Compound; Symmetry; Case; Theory; Remark; Volume [Å³/atom]; measured
zinc-blende GaSb; -; -; PET-MAD-S 1.6 (machine-learned potential); -; 28.9; -
La3PbTe4; Pm-3m; -; DFT-PBEsol; -; 33.1; -
In₂AlNAs₂; I-4m2; -; DFT (r2SCAN); -; 21.8; -
HfTa2CN2; P3m1; -; DFT (r2SCAN); -; 11.1; -
B3 BeTe; -; -; PET-OMAD-S (machine-learned potential); -; 22.1; -
Heusler ZrPd₂Al; Fm-3m; -; EAM (force field); -; 17.9; -
GaAlO₃; R3m; biaxial ε_∥ = +1%, (0001) plane; DFT (LDA); doubtful: it relaxed to a cell whose proportions differ from the given one's by over 8%; 9.7; -
zinc-blende GaP; F-43m; under 1 GPa; MS2; -; 20.5; GaP (F-43m) at ambient pressure: volume 20.24 Å³/atom (diffraction)
GeSiC2; P-4m2; +0.5% uniaxial strain along [001]; GFN1-xTB (tight binding); -; 11.8; -
diamond-cubic Ge; Fd-3m; at 4.5 GPa; DFT-PBE; -; 22.5; Ge (Fd-3m) at ambient pressure: volume 22.64 Å³/atom (298 K, diffraction)
rock-salt TiN; Fm-3m; at 1.5 GPa; DFT (r2SCAN); -; 9.4; TiN (Fm-3m) at ambient pressure: volume 9.49 Å³/atom (diffraction)
rock-salt LiCl; Fm-3m; biaxial ε_∥ = +3.6%, (001) plane; DFT-PBE; -; 17.8; unstrained LiCl (Fm-3m): volume 17.00 Å³/atom (diffraction)
rock-salt ScN; Fm-3m; +2.4% uniaxial strain along [110]; DFT-PBEsol; -; 11.3; unstrained ScN (Fm-3m): volume 11.46 Å³/atom (diffraction)
CsN₂; I4/mmm; -; MACE-MPA-0 (machine-learned potential); -; 27.7; -
delafossite AgInO₂; -; biaxial ε_∥ = -0.5%, (0001) plane; CHGNet 0.3.0 (machine-learned potential); -; 15.4; unstrained AgInO2 (R-3m): volume 14.63 Å³/atom (diffraction)
alpha-quartz SiO2; P3121; -1% biaxial strain in the (0001) plane; DFT-PBEsol; -; 12.7; unstrained SiO2 (P3221): volume 12.56 Å³/atom (diffraction)
hexagonal LiI; -; -; SCAN; -; 32.7; LiI (Fm-3m): volume 27.00 Å³/atom (diffraction)
α-Sn; -; -; DFT (LDA); -; 33.0; volume 34.19 Å³/atom (diffraction)
TaWN₂; P-6m2; -; DFT-PBEsol; -; 10.3; -
B2 ScAg; Pm-3m; -; DFT-PBEsol; -; 19.3; volume 19.86 Å³/atom (diffraction)
body-centered cubic Nb; -; biaxial ε_∥ = +0.75%, (001) plane; DFT (LDA); -; 17.4; unstrained Nb (Im-3m): volume 18.56 Å³/atom (diffraction)
InBNSb; R3m; -; DFT (r2SCAN); -; 17.3; -
B2 RhAl; -; -; WC; -; 13.3; -
Sc4SeN3; Pm-3m; -; DFT-PBE; -; 13.9; -
α-Ti; P63/mmc; -; DFT-PBE; -; 17.3; volume 17.64 Å³/atom (diffraction)
AgI; Fm-3m; -; DFT-PBEsol; -; 26.8; AgI (P6mm): volume 34.45 Å³/atom (diffraction)
L21 TiCu₂Al; -; under 16 GPa; PET-OMAD-S (machine-learned potential); -; 12.0; TiCu2Al (Fm-3m) at ambient pressure: volume 13.66 Å³/atom (diffraction)
ordered Mg₀.₂₅Cd₀.₇₅Ag; Im-3m; -; DFT-PBE; -; 19.2; -
BeZrSi; P6₃/mmc; -; DFT (LDA); -; 13.9; -
ScPb3S4; Pm-3m; -; PET-OMAD-S (machine-learned potential); -; 23.7; -
HfNi2Si2; Fmmm; -; DFT-PBEsol; -; 13.2; -
HfF₂; I4/mmm; -; DFT-PBEsol; -; 12.0; -